According to SG4, LaAuGe2 in R-3m has a mean atomic volume of 21 Å³/atom.

According to hybrid DFT (HSE06), Pb3Zn2STe4 in No. 8 has a mean atomic volume of 36 Å³/atom.

According to DFT (LDA), Ba2TlSbO6 in No. 87 has a mean atomic volume of 14 Å³/atom.

At the CHGNet 0.3.0 (machine-learned potential) level, A15 V3Pt in No. 223 (uniaxial [110] strain of +0.75%) shows a mean atomic volume of 14 Å³/atom. When unstrained V3Pt (Pm-3n) is measured, the volume is 13.95 Å³/atom (diffraction).

According to SevenNet-l3i5 (machine-learned potential), Ta4Cr3 in No. 191 has a mean atomic volume of 16 Å³/atom.

According to HISS+SOC, rutile iridium oxide has a mean atomic volume of 10 Å³/atom. Measurements on it find a volume of 10.68 Å³/atom (diffraction).

According to DFT (r2SCAN), K2Na2OSe in No. 99 has a mean atomic volume of 22 Å³/atom.

At the hybrid DFT (HSE06) level, ZnGa2SiAs4 in I-42m (+2% biaxial strain in the (100) plane) shows a mean atomic volume of 23 Å³/atom.

At the DFT (PBEsol) level, CdHg2Te3 in Cmc21 shows a mean atomic volume of 34 Å³/atom.

According to vdW-DF3-opt1, Ir2PtCuAl4 in No. 21 has a mean atomic volume of 14 Å³/atom.

At the r2SCAN+rVV10 level, D022-Mn3Ga (uniaxial [001] strain of -1%) shows a mean atomic volume of 13 Å³/atom.

According to DFT (PBEsol), BaSO3 in P21/m has a mean atomic volume of 16 Å³/atom.